Computed values

We ran PBEsol+DMFT on rhombohedral CoGa [R-3m, no. 166] and found that its calculated band gap is 0.00 eV.
When cubic TaPt<sub>3</sub> [Pm-3m, no. 221] is calculated with r2SCAN+SOC, the calculated band gap is 0.00 eV.
We ran HSE06 on orthorhombic ordered Cd<sub>0.5</sub>Hg<sub>0.5</sub>Te [Pmn2<sub>1</sub>, no. 31] and found that its calculated band gap is 0.74 eV.
When triclinic Ag<sub>4</sub>Zn<sub>2</sub>Si<sub>2</sub>Se<sub>5</sub>S<sub>3</sub> [P1, no. 1] is calculated with DD-r2SCANH, the calculated band gap is 2.55 eV.
When rhombohedral Ag<sub>3</sub>TiF<sub>7</sub> [R3m, no. 160] (-2% uniaxial strain along [11-20]) is calculated with PBEsol, the calculated band gap is 1.35 eV.
We ran HSE06 on trigonal TaV<sub>2</sub>SiC<sub>4</sub> [P3m1, no. 156] (+1% biaxial strain in the (10-10) plane) and found that its calculated band gap is 0.00 eV.
When Tl2Se [P-3m1] (on the lattice of In2Se) is calculated with HSE06, the calculated band gap is 0.00 eV.
When Hf4RhCu [P4/mmm] (on the lattice of Hf4RhAu) is calculated with r2SCAN+SOC, the calculated band gap is 0.00 eV.
When HfO2 [P42/nmc] (+2% uniaxial strain along [110], other dimensions held) is calculated with HSE06, the calculated band gap is 6.16 eV. Experiment gives unstrained HfO2 (phase not stated) a band gap of 5.8 eV (approximate).
We ran LDA on PtGeS2Se [C2/m] and found that its calculated band gap is 0.76 eV.
When rhombohedral Pb<sub>5</sub>C<sub>2</sub>Ge<sub>3</sub> [R3m, no. 160] (at 4 GPa) is calculated with HSE06, the calculated band gap is 0.00 eV.
We ran HSE06 on tetragonal Ca<sub>4</sub>BiTe<sub>2</sub>Br [I4/mmm, no. 139] (at 1 GPa) and found that its calculated band gap is 1.72 eV.
We ran TM on monoclinic gallium telluride [C2/m, no. 12] (+4.5% uniaxial strain along [010]) and found that its calculated band gap is 0.75 eV. As measured, unstrained GaTe (monoclinic layered, C2/m) has a band gap of 1.66 eV (photoluminescence).
When Sr2IrRuFe2Si4 [C222] is calculated with LDA, the calculated band gap is 0.00 eV.
We ran HSE06 on rhombohedral CaLa<sub>2</sub>SnO<sub>6</sub> [R3, no. 146] and found that its calculated band gap is 5.56 eV.
When Co2NiCdN [P4/mmm] (on the lattice of Co2NiZnN) is calculated with PBEsol+DMFT, the calculated band gap is 0.00 eV.
We ran RS-DDH on orthorhombic Rb<sub>2</sub>PdOSe [Imm2, no. 44] (+1.8% shear strain between [010] and [001]) and found that its calculated band gap is 2.64 eV.
We ran r2SCAN on tetragonal Ti<sub>2</sub>IrB<sub>2</sub> [P4/mbm, no. 127] and found that its calculated band gap is 0.00 eV.
We ran PBEsol on zinc-blende beryllium sulfide [F-43m, no. 216] and found that its calculated band gap is 2.91 eV. As measured, it has a band gap of 5.5 eV.
We ran HSE06 on orthorhombic CsBi<sub>2</sub>F<sub>7</sub> [Cmmm, no. 65] (-0.75% uniaxial strain along [001]) and found that its calculated band gap is 4.92 eV.
We ran TM on monoclinic bismuth dioxide [C2/c, no. 15] (+1% uniaxial strain along [001]) and found that its calculated band gap is 1.28 eV. Experiment gives unstrained BiO2 (C2/c) a band gap of 2.0 eV (powder).
We ran HSE12s+SOC on GaAl7N4Sb4 [R3m] and found that its calculated band gap is 0.00 eV.
We ran PBE0@PBE on tetragonal KLiSe [P4/nmm, no. 129] (at 3 GPa) and found that its calculated band gap is 4.75 eV.
We ran BEEF-vdW on tetragonal Rh<sub>5</sub>Au<sub>4</sub> [I4/mmm, no. 139] and found that its calculated band gap is 0.00 eV.
We ran r2SCAN on RbCsS [P4/nmm] and found that its calculated band gap is 2.46 eV.
We ran r2SCAN+D3(BJ)-ATM on CsRbK4Te2H2 [I4/mmm] and found that its calculated band gap is 2.87 eV.
We ran r2SCAN+rVV10 on La3CuSnSe7 [#173] and found that its calculated band gap is 1.58 eV.
When γ-molybdenum monocarbide [P-6m2, no. 187] (+2% biaxial strain in the (0001) plane) is calculated with PBEsol, the calculated band gap is 0.00 eV. In experiments on unstrained MoC (phase not stated), the band gap is 0 eV (a metal, no gap).
We ran HSE06 on Ga4Se3S5 [P1] (+1.2% biaxial strain in the (001) plane) and found that its calculated band gap is 1.90 eV.
We ran r2SCAN0+SOC on rhombohedral Cd<sub>4</sub>S<sub>2</sub>SeTe [R3m, no. 160] (+1.5% uniaxial strain along [1-100]) and found that its calculated band gap is 1.36 eV.
We ran r2SCAN+SOC on orthorhombic Zn<sub>4</sub>GaSn [Pmmm, no. 47] and found that its calculated band gap is 0.00 eV.
We ran vdW-DF-C09 on Sc2AlN3 [I4/mmm] (+2.25% uniaxial strain along [001], other dimensions held) and found that its calculated band gap is 0.26 eV.